Calculated properties

Experiment gives unstrained SiO2 (P42/mnm) an optical gap of 8.75 eV (single crystal, 290 K, optical absorption threshold). At the HSE06@PBE level, beta-tridymite SiO2 (+3% shear strain between [1-100] and [11-20]) shows a calculated smallest direct gap of 7.125 eV.

At the revTPSS level, cubic MgAg6Cl8 (#225) shows a calculated smallest direct gap of 1.212 eV.

At the GGA-PBE level, monoclinic Ga2AlPAs2 (#6) shows a calculated smallest direct gap of 1.230 eV.

When TiO2 (anatase, I41/amd) is measured, the smallest direct gap is 3.5 eV. At the HSEsol level, TiO2-II shows a calculated smallest direct gap of 4.213 eV.

According to HSE06@PBE, rhombohedral Li2NbTaO6 (#146) (on the lattice of Li2NbBiO6) has a calculated smallest direct gap of 6.054 eV.

At the r²SCAN level, trigonal ScGe2SbTe5 (#156) (-0.75% biaxial strain in the (0001) plane) shows a calculated smallest direct gap of 0.345 eV.

At the r²SCAN level, orthorhombic HfZr2GeO8 (#21) shows a calculated smallest direct gap of 4.255 eV.

At the RPBE level, trigonal Y3Ga2Al3N8 (#156) shows a calculated smallest direct gap of 1.941 eV.

At the r²SCAN level, orthorhombic GeTi3O8 (#47) (on the lattice of HfTi3O8) shows a calculated smallest direct gap of 1.582 eV.

At the HSE06 level, cubic NaLaZr2O6 (#225) shows a calculated smallest direct gap of 4.368 eV.

According to vdW-DF2, rhombohedral In5Cl9 (#167) (at 3 GPa) has a calculated smallest direct gap of 2.468 eV.

At the GGA-PBE level, trigonal In3Ga2BN6 (#156) (at 2.5 GPa) shows a calculated smallest direct gap of 0.192 eV.

According to r²SCAN, rhombohedral GaAlPAs (#160) has a calculated smallest direct gap of 1.675 eV.

According to HSE06, a sheet of GeSc2Se4 (-1.5% biaxial strain in its plane) has a calculated smallest direct gap of 1.382 eV.

In the lab, In0.5Ga1.5O3 (alloy, monoclinic beta-Ga2O3 type (dominant), C2/m) shows a band gap of 4.55 eV (film). At the B3LYP level, monoclinic InGa3O6 (#8) (-3% biaxial strain in the (010) plane, other dimensions held) shows a calculated smallest direct gap of 4.085 eV.

At the BLYP level, tetragonal Mg2SO (#123) shows a calculated smallest direct gap of 2.970 eV.